DFT results

Compound, Symmetry, System, measured, Method, Remark, Result
AlGaNSb, Pmm2, -, -, DFT-PBEsol, -, ρ 5.301 g cm⁻³; avg. NN distance r_NN 2.134 Å; a-axis length 3.223 Å; unit cell dimension b 3.978 Å; c 5.680 Å; mean distance between the nitrogen site and the 4 closest atoms 1.997 Å
Ge₂HfO₈Ti, I-4m2, -, -, MACE-MPA-0 (machine-learned potential), -, average volume per atom 11 Å3/atom
NaCl-type MgSe, -, +0.75% [110] uniaxial strain, -, DFT-PBE, -, strain energy 0.368 meV atom⁻¹; stress along the uniaxial loading direction (positive for tension) 0.748 GPa
CNa₂SeZn₂, P4mm, "uniaxial ε_[001] = +2.4%, ε_⊥ = 0", -, DFT-PBEsol, -, avg. NN distance r_NN 2.449 Å; shortest center-to-vertex distance in the Na coordination polyhedron 2.794 Å
B2 CsI, -, -, volume 47.62 Å³/atom (diffraction), PBEsol+D3(BJ), -, average volume per atom 43 Å3/atom
Y₂ZrO₅ (yttrium zirconium oxide), Pnma, +2% [001] uniaxial strain, -, DFT-PBEsol, -, a-axis length 10.55 Å; unit cell dimension b 3.678 Å; c 11.65 Å; ρ 5.126 g cm⁻³; avg. NN distance r_NN 2.120 Å; shortest center-to-vertex distance in the O coordination polyhedron 1.953 Å
Pb6ZnTe7, R-3m, -, -, DFT (r2SCAN), -, directionally averaged hole effective mass (harmonic mean) 0.135 m0
HfO₂ (hafnium oxide), P4₂/nmc, -, "HfO2 (monoclinic, P21/c): smallest direct gap 5.61 eV (powder, 300 K, diffuse reflectance)", AM05, -, calculated smallest direct gap 4.712 eV
Sr₂HfSnO₆ (strontium hafnium tin oxide), P4/mmm, 4 GPa, -, DFT-PBEsol, doubtful, directionally averaged hole effective mass (harmonic mean) 1.289 m0
In3GaP2As2, Amm2, at 0.5 GPa, -, DFT-PBEsol, -, d_max from P to its first coordination shell 2.547 Å; relative volume variation -0.761 %
intermetallic Fe₂Co₃Ga, P4/mmm, biaxially strained by +3% in the (100) plane, -, PET-OMat-S (machine-learned potential), -, strain energy 13.26 meV atom⁻¹; average in-plane stress (σ_xx + σ_yy)/2 (tensile > 0) 6.095 GPa
normal spinel Mg₂O₄Ti, Fd-3m, constrained to the Fe₂TiO₄ lattice, -, DFT-PBEsol, -, G_H 81.91 GPa; Young's modulus (Voigt–Reuss–Hill average) 209.2 GPa; stiffness matrix element C11 247.6 GPa; stiffness matrix element C12 110.8 GPa; stiffness matrix element C44 92.40 GPa